{"formula": "MoTl2Br5I", "sg": "I4mm", "xc": "SevenNet-l3i5 (machine-learned potential)", "volume [Å³/atom]": 35.1}
{"formula": "Mo3Nb2Se10", "sg": "Cm", "case": "at 3 GPa", "xc": "r²SCAN+D3(BJ)", "volume [Å³/atom]": 19.8}
{"formula": "CO2 phase III", "xc": "r²SCAN+D4", "volume [Å³/atom]": 13.6, "experiment": "CO2 (Pa-3): volume = 14.82 Å³/atom (150 K, diffraction)"}
{"formula": "W5Co", "sg": "Cmmm", "case": "-2.25% uniaxial strain along [100]", "xc": "HSE06", "remark": "doubtful", "volume [Å³/atom]": 15.1}
{"formula": "TaWN2", "sg": "Imm2", "xc": "r²SCAN+SOC", "volume [Å³/atom]": 10.5}
{"formula": "Al2Mo3", "sg": "P4/mbm", "xc": "PBEsol", "volume [Å³/atom]": 15.0}
{"formula": "GaScYN3", "sg": "Imm2", "case": "at 10 GPa", "xc": "PBEsol", "volume [Å³/atom]": 11.2}
{"formula": "CdZn2Mg2Se4Te", "sg": "Cm", "case": "R3m order with 40% unlike pairs", "xc": "PET-OMAD-S (machine-learned potential)", "volume [Å³/atom]": 26.3}